Q: What does PBEsol give for a neutral Cu-on-Ni antisite (site 1 of 2) in CoNi2Cu in I-4m2 (36-atom cell)?
A: The DOS near E_F (about ±0.4 eV) is 1.174 states/eV per atom, the DOS spin polarization near E_F is -65.17 %, the net magnetic moment of the simulation cell (spin only) is 24.33 μ_B and the highest spin magnetic moment among all atomic sites is 1.706 μ_B.

Task: estimate the r2SCAN result for cubic Al12Ti(001) surface in Im-3 (7.6-Å-thick slab).
Answer: DOS near E_F (about ±0.2 eV) 0.344 states/eV per atom

Q: What does PBEsol give for Mg4PbSe5 in Imm2?
A: The average high-frequency dielectric constant is 5.607 and the zero-frequency electronic refractive index (directional average) is 2.368.

Task: estimate the r²SCAN+SOC result for tetragonal Ge3Ti4W(101) surface in I4/mcm (4.5-Å-thick slab) (remark: doubtful: it includes the strain energy of another functional's geometry).
Answer: surface formation energy 1.9 J m-2

Task: estimate the PBEsol result for Ca substituting for Na (next to 4 F and 2 H) in Na4HF3 in Pm-3m (1 in 16) (remark: doubtful).
Answer: net magnetic moment of the simulation cell (spin only) 0.312 μ_B and highest spin magnetic moment among all atomic sites 0.006 μ_B

Task: estimate the HSE06 result for a copper-on-palladium substitution (site 1 of 7) in orthorhombic Mo3Pd13 in Amm2 (1 of 26 replaced).
Answer: substitution energy 0.3 eV

Task: estimate the BEEF-vdW result for cubic MgNZr3 in Pm-3m.
Answer: DOS near E_F (about ±0.4 eV) 0.594 states/eV per atom

Q: What does mBJ give for layered CrLiO2 (remark: not the ground state)?
A: The theoretical width of the largest electronic gap close to E_F is 2.899 eV and the theoretical HOMO-LUMO gap is 2.899 eV.

Q: What does r²SCAN+rVV10 give for cubic BNi6Sn2(111) surface in Fm-3m (13.0-Å-thick slab)?
A: The DOS near E_F (about ±0.2 eV) is 0.655 states/eV per atom.

Task: estimate the r2SCAN result for trigonal F6Hg2Nb(10-10) surface in P-31m (13.0-Å-thick slab).
Answer: E_vac − E_F 6.4 eV

Q: What does r²SCAN+rVV10 give for palmierite-type Ba3Nb2O8?
A: The theoretical width of the largest electronic gap close to E_F is 5.183 eV and the theoretical HOMO-LUMO gap is 5.183 eV.

Q: What does SOGGA11 give for trigonal Ni3RhSe8 in P-3m1?
A: The DOS near E_F (about ±0.4 eV) is 0.456 states/eV per atom.

Q: What does GAM give for the (010) surface of Hf3NbCN2 in Imm2 (6.8 Å film)?
A: The E_vac − E_F is 3.0 eV.

Q: What does HSE06 give for monoclinic AgAuCuIn3 in C2/m?
A: The DOS near E_F (about ±0.4 eV) is 0.288 states/eV per atom.

Task: estimate the HISS result for tetragonal AlCuNb(100) surface in I4mm (7.2-Å-thick slab).
Answer: DOS near E_F (about ±0.2 eV) 0.370 states/eV per atom

Q: What does HSE06 give for monoclinic GeMgN2(001) surface in P21/c (8.3-Å-thick slab)?
A: The theoretical minimum vertical band gap is 2.245 eV.
In experiments on GeMgN2 (Pna21), the band gap is 4.28 eV (film, optical transmittance).